Simulation summary

When Fe<sub>2</sub>PdNi<sub>5</sub> [Pbam] (+1% biaxial strain in the (001) plane) is calculated with EAM (force field), the energy relative to the unstrained structure is 0.852 meV/atom and the mean biaxial stress (tension positive) is 1.107 GPa. We ran rMS-RPBEl on Mn2V2Cr3Ru [Pmmm] (remark: doubtful) and found that its formation enthalpy is -0.12 eV atom⁻¹. When SiMnSe<sub>4</sub> [C2/m] (+1% biaxial strain in the (100) plane) is calculated with PBEsol+DMFT, the highest long-lived on-site d-electron moment in the paramagnetic (PM) phase is 3.155 μ_B and the max. d-shell μ<sub>inst</sub> is 3.391 μ_B. When Na<sub>2</sub>SiMoN<sub>4</sub> [I-4] (on the lattice of Na2GeMoN4) is calculated with hybrid DFT (HSE06), the theoretical smallest direct gap is 3.616 eV, the directionally averaged hole effective mass (harmonic mean) is 1.697 m₀, the arithmetic mean of the Voigt and Reuss shear moduli is 50.55 GPa, the Young's modulus E in the Hill approximation is 121.7 GPa, the second-order elastic constant C<sub>11</sub> is 137.7 GPa and the second-order elastic constant C<sub>12</sub> is 11.48 GPa. We ran r2SCAN0 on C<sub>6</sub>H<sub>8</sub>N<sub>2</sub>O<sub>2</sub> [P2<sub>1</sub>/c] (-2% biaxial strain in the (010) plane) and found that its theoretical band gap is 4.06 eV. We ran DFT-LDA on HgMgSeTe [P3m1] (remark: doubtful: it includes the strain energy of another functional's geometry) and found that its formation enthalpy is -0.56 eV atom⁻¹. When LiGaS2 [Amm2] is calculated with DFT (r2SCAN) (remark: doubtful), the directionally averaged hole effective mass (harmonic mean) is 1.577 m₀. When pyrite-type silica is calculated with SevenNet-l3i5+D3(BJ) (machine-learned potential), the mean atomic volume is 7.3 Å³/atom. Experimentally, SiO2 (P3221) has a volume of 12.56 Å³/atom (diffraction). We ran DFT (r2SCAN) on Ca8Sn3GeP8 [P1] and found that its CBM effective mass is 0.71 m₀. When KBaAs [F-43m] is calculated with PET-MAD-S 1.6+D3(BJ) (machine-learned potential), the aggregate compressional wave velocity V<sub>P</sub> is 3.294 km/s, the polycrystalline shear wave velocity is 1.747 km/s and the Debye temperature from elastic wave velocities is 171.6 K. When TaAg5 [P-62m] is calculated with BEEF-vdW, the formation enthalpy is 0.33 eV atom⁻¹. We ran PET-OMAD-S (machine-learned potential) on Li<sub>4</sub>Zn<sub>3</sub> [R-3m] (started as C2/m) and found that its formation enthalpy is -0.16 eV atom⁻¹. When Sr<sub>2</sub>PtAl [R3m] is calculated with MACE-MPA-0 (machine-learned potential), the arithmetic mean of the Voigt and Reuss shear moduli is 9.26 GPa, the Young's modulus E in the Hill approximation is 24.57 GPa, the second-order elastic constant C<sub>11</sub> is 46.79 GPa, the second-order elastic constant C<sub>12</sub> is 27.24 GPa, the second-order elastic constant C<sub>13</sub> is 11.92 GPa and the second-order elastic constant C<sub>33</sub> is 29.49 GPa. When Mo<sub>2</sub>V<sub>2</sub>S<sub>3</sub>Te<sub>5</sub> [P3m1] is calculated with rVV10, the K<sub>0</sub> is 43 GPa. When Ba<sub>2</sub>IrCuCd<sub>4</sub> [Amm2] is calculated with DFT (PBEsol), the electronic density of states near the Fermi level (within about 0.2 eV) is 0.506 states/eV per atom. When CrCu2ZnN [P4/mmm] (-3% biaxial strain in the (001) plane) is calculated with hybrid DFT (HSE06), the theoretical band gap is 0.00 eV.